Computed values

K<sub>2</sub>Ti<sub>4</sub>O<sub>9</sub> (C2/m), P = 16 GPa | r²SCAN+D3(BJ) | volume 11.3 Å³ per atom
Nb<sub>4</sub>CdGaC<sub>2</sub> (P-6m2) | PET-MAD-S 1.6 (machine-learned potential) | volume 15.1 Å³ per atom
gamma-TiAl (P4/mmm), -1% uniaxial deformation along [001] | PBEsol | volume 15.7 Å³ per atom
titanite-type CaGe<sub>2</sub>O<sub>5</sub> (C2/c), P = 12 GPa | PBEsol | volume 10.6 Å³ per atom [measured: CaGe2O5 (P1) at ambient pressure: volume = 11.28 Å³/atom (diffraction)]
KTaO3 (Pnma), at 3 GPa | HSE06 | volume 14.7 Å³ per atom [measured: KTaO3 (Pm-3m) at ambient pressure: volume = 12.69 Å³/atom (298 K, diffraction)]
Sr2HfFeO6 (Fm-3m) | PBEsol | volume 11.9 Å³ per atom
Pb<sub>4</sub>SnSTe<sub>4</sub> (R-3m) | PET-OMAD-S (machine-learned potential) | volume 31.3 Å³ per atom
alpha-cristobalite GeO<sub>2</sub> (P4<sub>1</sub>2<sub>1</sub>2) | PBEsol | volume 14.8 Å³ per atom [measured: GeO2 (P42/mnm): volume = 9.26 Å³/atom (diffraction)]
Zn<sub>3</sub>N<sub>2</sub> (Fmmm), -1.2% uniaxial deformation along [001] | PET-MAD-S 1.6 (machine-learned potential) | volume 11.5 Å³ per atom
CuTlSe<sub>2</sub> (P-4m2) | BEEF-vdW | volume 27.6 Å³ per atom [measured: CuTlSe2 (I-42d): volume = 24.81 Å³/atom (diffraction)]
Hf3VN (Pm-3m) | TM | volume 16.7 Å³ per atom
Nb<sub>2</sub>Co<sub>4</sub>AlGa (I-4m2) | PBEsol | volume 12.6 Å³ per atom
Hf3ScBi2 (P-4m2) | PBEsol | volume 23.1 Å³ per atom
NbCrPt<sub>14</sub> (P-1) | PBEsol | volume 15.0 Å³ per atom
HfPd<sub>2</sub>In (P4/mmm), +1.5% uniaxial deformation along [100] | MS-PBEl | volume 18.0 Å³ per atom
Fr2AgCl6 (Fm-3m) | PET-MAD-S 1.6 (machine-learned potential) | volume 30.1 Å³ per atom
Hg<sub>4</sub>ZnSeTe<sub>4</sub> (Cm) | PET-MAD-S 1.6 (machine-learned potential) | volume 32.7 Å³ per atom
NiCd<sub>8</sub> (I4/mmm) | PBEsol | volume 19.2 Å³ per atom
SnGeO<sub>4</sub> (I4<sub>1</sub>/amd) | SCAN+rVV10 | volume 11.4 Å³ per atom
HfTi<sub>3</sub>CrC<sub>5</sub> (R3m) | r²SCAN | volume 10.2 Å³ per atom
TiMo<sub>2</sub>Si<sub>3</sub>Ge<sub>3</sub> (C2), +2.4% uniaxial deformation along [010] | r²SCAN | volume 14.6 Å³ per atom
V2GaSi (P63/mmc) | r²SCAN | volume 15.0 Å³ per atom
Pb<sub>3</sub>Sc<sub>4</sub>O<sub>9</sub> (R3) | PBEsol | volume 13.8 Å³ per atom
Ba<sub>2</sub>CoAgN<sub>2</sub> (Pmmm) | MACE-MPA-0 (machine-learned potential) | volume 20.9 Å³ per atom